Calculated properties

- AgCuCdSnSe4 [I-4]: MACE-MPA-0 (machine-learned potential) elastic constant C44 19.69 GPa, Poisson's ratio (Hill average) 0.361, longitudinal speed of sound in a polycrystal 3.380 km/s, transverse speed of sound in a polycrystal 1.576 km/s, elastic Debye temperature 175.7 K
- BaCaHg2Ge2 [P-6m2], 2 + 2 superlattice: PBEsol volume 26.2 Å³ per atom
- LaYZn2As2O2 [P21/m], 2 + 2 superlattice: DD-r2SCANH onset of strong absorption (10 per μm) 3.016 eV, reflectance at 589 nm 27.88 %, refractive index at 589 nm 3.237, extinction coefficient at 589 nm 0.003, refractive index at 193 nm 1.429, extinction coefficient at 193 nm 2.173
- B2 MnRh: LDA (remark: doubtful: it includes the strain energy of another functional's geometry) energy of formation 0.11 eV per atom
- Rh2AlIn [R-3m], 4 + 4 superlattice: PBEsol energy of formation -0.71 eV per atom
- MoWGe4 [Cmmm], 1 + 1 superlattice: LDA volume 14.6 Å³ per atom
- K2Al2SeS3 [Cm]: HSE06 calculated band gap 2.92 eV
- ZnGa2Se2S2 [Cmm2], 1 + 1 superlattice: mBJ mean electron mass 0.26 electron masses
- ZrNbCN [Pmma]: PBEsol+DMFT largest lasting moment of a d shell in the paramagnet 0.078 μB, largest instantaneous moment of a d shell 1.645 μB, mass enhancement of the quasiparticles 1.040
- perovskite-type rubidium niobate [Amm2]: PBEsol volume 13.4 Å³ per atom [experimental value: volume 13.63 Å³/atom (300 K, diffraction)]
- Zn4SeTe3 [R3m]: LDA mean electron mass 0.08 electron masses
- ZrV2Mn [P4/mmm]: PBEsol+DMFT largest lasting moment of a d shell in the paramagnet 0.236 μB, largest instantaneous moment of a d shell 1.934 μB, mass enhancement of the quasiparticles 1.239
- Nd2InAl [P4/mmm]: TASK calculated band gap 0.00 eV
- Ta2SnMoS6Se2 [Pm], 1 + 1 superlattice: HSE06 (remark: doubtful: it includes the strain energy of another functional's geometry) energy of formation -0.69 eV per atom
- Ti4GeC2P [P-6m2]: PBEsol density of states within about 0.4 eV of the Fermi level 0.415 states/eV per atom
- hafnium germanate [I4_1/amd]: PBE0 calculated band gap 7.08 eV